Calculated properties

formula & space group & case & method & remark & result & observed \\
\hline
HfSeHBr & R3m & nanosheet, 2 monolayers & HSE06+D3(BJ) & - & calculated Eg^dir 1.764 eV; direction-averaged hole mass mh (harmonic mean) 0.505 m_e & - \\
(010) ordered In0.4Ga0.6P0.4Sb0.6 surface & Cm & d_slab = 6.4 Å & DFT-PBEsol & - & calculated Eg^dir 0.515 eV & - \\
MgCdZnTe3 & Imm2 & - & DFT-PBEsol & - & calculated Eg^dir 1.235 eV & - \\
(010) ordered InAs0.2Sb0.8 surface & Cm & d_slab = 9.1 Å & DFT-HSE06 & - & calculated Eg^dir 1.369 eV & - \\
InSbGeTe4 & R3m & - & DFT (LDA) & doubtful: the gap is so narrow that the bands may be crossed or inverted & calculated Eg^dir 0.672 eV & - \\
GaSiO3 & P-31m & - & vdW-DF2 & - & calculated Eg^dir 3.775 eV & - \\
La2S3 & C2/m & (010) surface, 6.3 Å film & DFT-HSE06 & - & calculated Eg^dir 3.220 eV & bulk La2S3 (γ, Th3P4-defect structure, I-43d): optical gap = 2.9 eV \\
MgS & P63mc & (10-10) surface, 10.4 Å film & HSE06@PBE & - & calculated Eg^dir 1.479 eV & - \\
CsLiTeCl6 & P312 & (11-20) surface, 9.9 Å film & DFT-HSE06 & - & calculated Eg^dir 2.500 eV & - \\
CoSbS3 & C2/m & - & rev-vdW-DF2 & doubtful: the gap is so narrow that the bands may be crossed or inverted & calculated Eg^dir 0.126 eV & - \\
(11-20) cadmium metastannate surface & R3c & d_slab = 11.1 Å & HISS+SOC & - & calculated Eg^dir 3.120 eV & bulk CdSnO3 (Pnma): band gap = 3.0 eV (powder) \\
(010) ordered Mg0.5Zn0.5Te surface & Pna2_1 & d_slab = 17.7 Å & PBEsol+D3(BJ) & - & calculated Eg^dir 2.335 eV & - \\